First-principles data

Zr2Pd4ZnAl intermetallic (P-3m1, no. 164) was studied in GGA-PBEsol, where its K_0 equals 160 GPa.
Mg3Ni2Pd4Sb3 (magnesium nickel palladium antimonide) (Imm2, no. 44) was studied in GAM, where its calculated E_g equals 0.00 eV.
LaYS2 (lanthanum yttrium sulfide) (P4/mmm, no. 123) was studied in r²SCAN, where its ρ_ph(300 K) in the ab plane equals 26.39 μΩ-cm, its c-axis ρ_e-ph at 300 K equals 24.84 μΩ-cm, its total EPC strength λ equals 0.670 and its mean free path l_e of conduction electrons at 300 K equals 4.408 nm.
Within GGA-PBEsol, NbW4Mo (C2/m) (+1.5% uniaxial strain along [010]) is found to have a lowest optical phonon frequency at Γ (imaginary shown as negative) of 152.5 cm-1.
alpha-Zn2V2O7 ((001) in-plane biaxial strain of +1%) was studied in r²SCAN (remark: without LO-TO splitting), where its highest Γ-point phonon frequency equals 976 cm-1.
Within PET-OMat-S (machine-learned potential), Ti5VNiPd intermetallic (Pmm2, no. 25) ((100) in-plane biaxial strain of +3%) is found to have a V/N of 15.7 Å^3/atom.
Within MACE-MPA-0 (machine-learned potential), La3CuNi intermetallic (Cmcm, no. 63) is found to have a highest phonon frequency at q = 0 for the cell used in the calculation of 108.6 cm-1.
Pt3Mg intermetallic (Cmmm, no. 65) was studied in HSE, where its V/N equals 15.2 Å^3/atom. In the lab, Pt3Mg (P4/mmm) shows a volume of 14.00 Å³/atom (diffraction).
MgZnO2 (magnesium zinc oxide) (P4/mmm, no. 123) (-0.5% uniaxial deformation along [110]) was studied in GW (G₀W₀@r2SCAN), where its calculated E_g equals 3.92 eV. When Mg0.5Zn0.5O (alloy) is measured, the band gap is 4.5 eV (film, metastable solid solution).
Within LDA, Li2H4O2BrI (Pmm2, no. 25) (-0.5% uniaxial deformation along [001]) is found to have a calculated E_g^dir of 3.921 eV.
Within optB88-vdW, GaAl3Sb3As (Pmm2, no. 25) is found to have a calculated E_g^dir of 0.491 eV.
Within SOGGA, Al4P2AsSb (I-4, no. 82) is found to have a heat of formation of -0.31 eV/atom.
YAgCuSi2 (yttrium silver copper silicide) (I-4m2, no. 119) was studied in r²SCAN, where its V/N equals 17.0 Å^3/atom.
K2PdO3 (potassium palladium oxide) (C2/m, no. 12) was studied in r²SCAN (remark: without LO-TO splitting), where its highest Γ-point phonon frequency equals 519 cm-1.
Cr2AlB (chromium aluminum boride) (P6_3/mmc, no. 194) (+1.6% uniaxial deformation along [11-20]) was studied in GGA-PBEsol, where its mean density of states in a window of roughly ±0.2 eV centred on E_F equals 0.874 states/eV per atom, its energy difference ΔE with respect to the unstrained lattice equals 2.132 meV/atom and its stress along the uniaxial loading direction (positive for tension) equals 3.915 GPa.
Within r²SCAN, NiY2GeO6 (R-3, no. 148) is found to have a heat of formation of -2.72 eV/atom.
Within SevenNet-l3i5 (machine-learned potential), ZrTiNb2N4 (zirconium titanium niobium nitride) (Pmmm, no. 47) (remark: without LO-TO splitting) is found to have a highest Γ-point phonon frequency of 550 cm-1.
Within LDA, SnGeSi2O8 (Immm, no. 71) is found to have a V/N of 9.2 Å^3/atom.
LaAlSeS (Pm, no. 6) was studied in PET-MAD-S 1.6+D3(BJ) (machine-learned potential), where its K_0 equals 59 GPa.
Within r²SCAN, Ge2SnTe2S2 (Cm, no. 8) is found to have a v_t (polycrystal) of 1.413 km/s and a θ_D^el of 158.3 K.
Within LDA (VWN), A15 Ta3Au (Pm-3n) (+1% uniaxial strain along [001]) is found to have a calculated E_g of 0.00 eV. In experiments on unstrained Ta3Au (A15, Pm-3n), the band gap is 0 eV (a metal, no gap).
Within r²SCAN, MgWRu2 intermetallic (P4/mmm, no. 123) is found to have a resistivity–mean free path product in the basal plane of 14.56 10⁻¹⁶ Ω m² and an out-of-plane (c-axis) ρλ product of 50.11 10⁻¹⁶ Ω m².
Sb4O7 (P-1, no. 2) was studied in GGA-PBEsol, where its static ε_r equals 30.4.
Within r2SCAN+D3(BJ)-ATM, Ba2GeO4 (Ama2) is found to have a static ε_r of 15.4.